Simulation summary

According to PBE+D3, Hf5Sn3 (P63/mcm) has an average volume per atom of 21.5 Å³/atom. Measurements on it find a volume of 21.79 Å³/atom (diffraction). According to revPBE+D3, wurtzite beryllium oxide (P63mc, No. 186) has an average volume per atom of 6.8 Å³/atom. Measurements on it find a volume of 6.90 Å³/atom (diffraction).